When WRh2 (Cmcm, #63) is calculated with DFT (r2SCAN), the total magnetic moment per atom is 0.00 μB/atom.
We ran r²SCAN+rVV10 on KAlTe2 (I4/mcm, #140) and found that its bulk modulus is 24 GPa.
When Li2NiHfO4 (P2/m, #10) is calculated with r²SCAN+U, the bulk modulus is 118 GPa.
We ran Meep, on r²SCAN with the gap of G₀W₀@r²SCAN on beta-PbO (Pbcm) (gap: G0W0, wavelength: 248, period: 100, width: 30, height: 150) and found that its 248 nm extinction ratio as a wire-grid polarizer is 38.9 dB and its TM transmittance of the wire-grid polarizer at 248 nm is 38 %.
When ScAlSi (Cmcm, #63) (spin-orbit: if heavy) is calculated with DFT (r2SCAN), the 300 K resistivity of 8-nm-wide square nanowires from r2SCAN, corrected for spin-orbit interaction where applicable is 25.0 μΩ-cm.
When Ba4Bi3HgO12 (R-3c, #167) is calculated with r²SCAN+rVV10, the enthalpy of formation is -1.96 eV atom⁻¹.
We ran DFT (r2SCAN) on LiCu2GaS4 (I-4, #82) and found that its shear modulus of elasticity is 12 GPa and its E-modulus is 34 GPa.
Experimentally, SrV2O6 (Pnma) has a volume of 12.49 Å³/atom (diffraction). We ran DFT (r2SCAN) on SrV2O6 (Pnma) and found that its average volume per atom is 12.5 Å³/atom.
When Co2Ge3Te3 (R-3, #148) is calculated with r²SCAN+rVV10, the bulk modulus is 95 GPa.
When Cd2Si3Se6S2 (P2, #3) is calculated with DFT (r2SCAN), the mass per unit volume is 4.15 g/cm³, the E_hull (compound itself excluded from the hull) is 38 meV per atom and the atomisation energy per atom is 3.48 eV atom⁻¹.
We ran r²SCAN+rVV10 on MgTe2 (Pbca) (temperature: 300) and found that its maximum directional lattice thermal conductivity at room temperature from the Boltzmann transport equation with r2SCAN is 3.09 W/mK, its isotope-pure κph at room temperature, averaged over directions (BTE, r2SCAN) is 3.18 W/mK, its r2SCAN BTE 4ph share of heat-carrying phonon scattering at room temperature is 18.4 %, its phonon mean free path at which the normalized cumulative κL reaches 0.5 (BTE with r2SCAN, T = 300 K) is 30.0 nm, its lattice contribution to the thermal conductivity along a at room temperature (Boltzmann transport, r2SCAN functional) is 3.09 W/mK and its BTE-calculated b-direction phonon thermal conductivity κph at room temperature in r2SCAN is 3.01 W/mK.
When GeAsSe (P-3m1) is calculated with r²SCAN+rVV10, the bulk modulus is 39 GPa.
When KAu2 (Fd-3m) is calculated with DFT-PBEsol, the bulk modulus is 71 GPa.
When Li4Al2Ti5Nb4O25 (P1, #1) (spin polarisation off) is calculated with DFT (r2SCAN), the average volume per atom is 11.6 Å³/atom.
When FeZn3 (Pm-3m, #221) is calculated with DFT (r2SCAN), the bulk modulus is 120 GPa.
When Ni4Ta2O9 (P-3c1, #165) (temperature: 300) is calculated with DFT (r2SCAN), the r2SCAN BTE 4ph share of heat-carrying phonon scattering at room temperature is 5.3 % and the phonon mean free path at which the normalized cumulative κL reaches 0.5 (BTE with r2SCAN, T = 300 K) is 83.9 nm.
We ran DFT-PBEsol on Cs6CdTl6Ge6 (R-3, #148) and found that its bulk modulus is 8 GPa.
When Mg3B2 (R-3m, #166) is calculated with r²SCAN+rVV10, the average volume per atom is 14.5 Å³/atom.
When Ni5SiTe2 (I4/mmm, #139) is calculated with r²SCAN+rVV10, the total magnetic moment per atom is 0.00 μB/atom.
We ran r²SCANh on Mg2ZnP2 (P3m1) and found that its average volume per atom is 18.3 Å³/atom.
We ran hybrid DFT (HSE06) on YPaO4 (I4_1/amd, #141) and found that its average volume per atom is 12.7 Å³/atom.
We ran DFT (r2SCAN) on Zn3BeAl8O16 (P6_3mc, #186) and found that its mass per unit volume is 4.39 g/cm³, its E_hull (compound itself excluded from the hull) is 14 meV per atom and its atomisation energy per atom is 5.90 eV atom⁻¹.
We ran anisotropic Eliashberg theory in r²SCAN on V3BN (Pnma) and found that its r2SCAN superconducting critical temperature from the anisotropic Eliashberg equations with any spin–orbit coupling (SOC) correction applied is 1.5 K.
When Ti2Nb3Co4CuSi5 (I-4m2, #119) is calculated with DFT (r2SCAN), the average volume per atom is 14.6 Å³/atom.